## cubic Cu1 In2 (Fm-3m, #225)
PBEsol results
density: 7.929 g/cm³
mean distance to the nearest neighbour: 2.712 Å
lattice constant a: 6.262 Å
mean distance from the In site to its 4 nearest neighbours: 2.712 Å

## Hf3Ti3C4 (P3m1), at 4 GPa
LDA results
calculated band gap: 0.00 eV

## triclinic Li2 Mo2 O8 V1 (P1, #1)
PBE+U results
formation energy: -2.24 eV/atom

## monoclinic Ge2 S5 Sb2 (Cm, #8), +0.8% uniaxial strain along [001]
HSE06@PBE results
remark: doubtful: the cells may differ in a second way, such as a distortion that only some of them made, so their differences needn't come from the stated change
calculated smallest direct gap: 0.654 eV

## trigonal Al1 Ga2 Sb3 (P3m1, #156)
PET-OMAD-S (machine-learned potential) results
volume: 28.7 Å³/atom

## trigonal selenium (Se) (P3121, #152), +1.5% uniaxial strain along [0001]
PBE+D3(BJ) results
volume: 24.4 Å³/atom
observed: unstrained Se (P3121): volume 26.10 Å³/atom (diffraction)

## orthorhombic zirconium diphosphide (ZrP2) (Pnma, #62), -0.5% uniaxial strain along [010]
PBEsol results
longest distance from P to its first shell of neighbours: 2.790 Å
mean transverse strain: 0.119 %

## orthorhombic Ni2 Pd3 Sb2 (Ibam, #72)
PBE results
volume: 15.9 Å³/atom

## Ga2InHf2N5 (R-3m)
PBE results
formation energy: -0.65 eV/atom

## γ-silicon nitride (Fd-3m, #227), +1.6% biaxial strain in the (001) plane
GFN1-xTB (tight binding) results
volume: 9.2 Å³/atom
observed: unstrained Si3N4 (P63/m): volume 10.39 Å³/atom (200 K, diffraction)

## hexagonal gallium selenide (GaSe) (P63/mmc, #194), started as wurtzite
PBE+D3(BJ) results
volume: 24.6 Å³/atom
observed: GaSe (P-6m2): volume 24.14 Å³/atom (diffraction)

## ordered Hf0.5Zr0.5Se2, nanosheet, +2% uniaxial strain along a shortest lattice vector
PET-MAD-S 1.6 (machine-learned potential) results
energy relative to the unstrained cell: 3.133 meV/atom
uniaxial stress, positive in tension: 1.216 N/m